Task: estimate the a Pourbaix diagram (r²SCAN, with tabulated energies of ions and oxides) result for L12 TiPd3 (pH: 7).
Answer: Pourbaix decomposition energy at pH 7 and 1.23 V 2.35 eV atom⁻¹, atomic fraction lost to dissolution or gas evolution at pH 7 and 1.23 V (excluding O and H) 0.0 % and volume ratio of oxygen-containing solid products to the parent phase at pH 7 and 1.23 V 1.8